Computed values

PBEsol run on half-Heusler MgCuSn, Al substituting for Mg (Al_{Mg}), 1/8 substitution finished: ΔE_sub = 0.26 eV
PBE+D3 run on GaS, isolated sheet finished: ionization potential (IP) = 6.37 eV
PET-MAD-S 1.6 (machine-learned potential) run on rhombohedral ordered Hf₀.₅Ti₀.₅C [R3̄m], (112̄0) surface plane, 6.3-Å-thick slab finished: surface energy γ = 3.73 J m⁻²
PBEsol+D3(BJ) run on BaCl₂, (110)-oriented film, slab thickness of about 10 Å finished: electron affinity (EA) = 1.46 eV
PET-OMat-S (machine-learned potential) run on 2H-MoTe₂, I substituting for Te (I_{Te}), 1/16 substitution (remark: doubtful: it includes the strain energy of another functional's geometry) finished: ΔE_sub = 0.67 eV
PET-OMAD-S (machine-learned potential) run on cubic ordered K₀.₇₅Na₀.₂₅H [Pm3̄m] finished: arithmetic mean of the Voigt and Reuss shear moduli = 11.72 GPa, Hill-averaged Young's modulus = 27.55 GPa, polycrystalline Poisson's ratio ν (Hill average) = 0.175, v_L (polycrystal) = 4.480 km/s, isotropic aggregate V_S = 2.811 km/s, Debye temperature (elastic) = 338.4 K
PBE run on hexagonal TaVN₂ [P6̄m2], (112̄0) surface plane, 5.7-Å-thick slab finished: N(E) within ~0.2 eV of E_F = 0.748 states/eV per atom
r2SCAN+D3(BJ) run on Ta2SSe3 [P3m1], I substituting for Se (site 3 of 3), 1 in 12 finished: a-axis lattice constant = 3.431 Å, c-axis length = 12.80 Å, average distance from the dopant site to its 3 nearest neighbors = 2.859 Å, lattice volume change on a per-atom basis = 2.434 %
HSE06@PBE run on tetragonal ordered Zn₂Sn₀.₅Si₀.₅O₄ [I4̄], neutral interstitial O (Oᵢ), 28-atom host supercell finished: theoretical largest energy gap near the Fermi level = 3.095 eV, theoretical gap between the highest occupied and lowest unoccupied levels = 3.095 eV
optB88-vdW run on monoclinic BiSbSeTe₂ [P2/m], isolated sheet, thickness 1 layer finished: theoretical minimum direct band gap = 1.136 eV
PBEsol run on tetragonal ordered W₀.₅Mo₀.₅Ge₀.₅Si₁.₅ [P4mm], neutral Ge-on-Mo antisite defect (Ge_{Mo}), 24-atom host supercell finished: mean radial displacement of the defect's first coordination shell (positive outward) = 0.057 Å, largest displacement of a host atom = 0.084 Å
PBE run on L10 NiCu, Mn substituting for Cu (Mn_{Cu}), 1/16 substitution finished: ΔE_sub = -0.46 eV
rSCAN run on hexagonal-diamond Ge [P63/mmc], (0001) surface, 9.9 Å film, hydrogen-capped finished: ionization potential (IP) = 4.47 eV
PBE run on KInSn [F-43m], neutral Sn vacancy, 24-atom cell, from the pure elements finished: E_form = -0.16 eV
HSEsol run on MgZn2O3 [P31m], neutral Mg-on-Zn antisite (site 2 of 2), 36-atom cell finished: theoretical largest energy gap near the Fermi level = 3.216 eV, theoretical gap between the highest occupied and lowest unoccupied levels = 3.216 eV [measured: MgZn2O3 (alloy, P63mc): band gap 3.99 eV (film, optical transmission)]
HSE06@PBE run on rhombohedral ordered In₁.₅Al₀.₅O₃ [R3], neutral In-on-Al antisite defect (In_{Al}), 40-atom host supercell finished: theoretical largest energy gap near the Fermi level = 3.061 eV, theoretical gap between the highest occupied and lowest unoccupied levels = 3.061 eV